Cr in Im-3m, at 2 GPa / DFT-PBEsol / average volume per atom: 11.0 Å3/atom [measured: Cr (Im-3m) at ambient pressure: volume 11.99 Å³/atom (diffraction)]
Cu<sub>3</sub>Pt<sub>2</sub> in P-3m1 / DFT (LDA) / average volume per atom: 14.3 Å3/atom
CuAu-ordered GaAs<sub>0.5</sub>P<sub>0.5</sub> / DFT-PBEsol / average volume per atom: 21.3 Å3/atom
CdO in Fm-3m / DFT-PBE / average volume per atom: 13.7 Å3/atom [measured: volume 12.95 Å³/atom (diffraction)]
zinc-blende AlAs in F-43m, -1.5% (001) biaxial strain / GFN1-xTB (tight binding) / average volume per atom: 21.4 Å3/atom [measured: unstrained AlAs (F-43m): volume 22.67 Å³/atom (diffraction)]
RuAl6 in R-3 / DFT-r2SCAN / average volume per atom: 14.8 Å3/atom
Cu2O in Pn-3m, +0.5% biaxial strain in the (001) plane / DFT-PBEsol / average volume per atom: 12.6 Å3/atom [measured: unstrained Cu2O (Pn-3m): volume 12.96 Å³/atom (diffraction)]
Li in Fm-3m / DFT-PBE / average volume per atom: 20.3 Å3/atom [measured: volume 21.35 Å³/atom (diffraction)]
BN in Fmm2, +1.5% biaxial strain in the (010) plane / DFT (LDA) / average volume per atom: 9.0 Å3/atom [measured: unstrained BN (F-43m): volume 5.91 Å³/atom (diffraction)]
Al<sub>3</sub>P<sub>2</sub>As in P3m1 / PET-OMAD-S (machine-learned potential) / average volume per atom: 21.2 Å3/atom
ordered In<sub>0.5</sub>Ga<sub>0.5</sub>N in P3m1, +2.4% (0001) biaxial strain / DFT-PBE / average volume per atom: 14.5 Å3/atom
PbF<sub>2</sub> in Fm-3m, at 20 GPa / DFT-PBE / average volume per atom: 14.8 Å3/atom [measured: PbF2 (Fm-3m) at ambient pressure: volume 17.46 Å³/atom (diffraction)]
CsCl-type MoTa / DFT-r2SCAN / average volume per atom: 16.6 Å3/atom
wurtzite ZnSe / DFT-PBEsol / average volume per atom: 22.3 Å3/atom [measured: volume 22.39 Å³/atom (diffraction)]
rhombohedral GeTe, +2% (11-20) biaxial strain / DFT (LDA) / average volume per atom: 27.2 Å3/atom [measured: unstrained GeTe (Fm-3m): volume 26.81 Å³/atom (diffraction)]
rock-salt ZrB in Fm-3m / DFT-r2SCAN / average volume per atom: 14.8 Å3/atom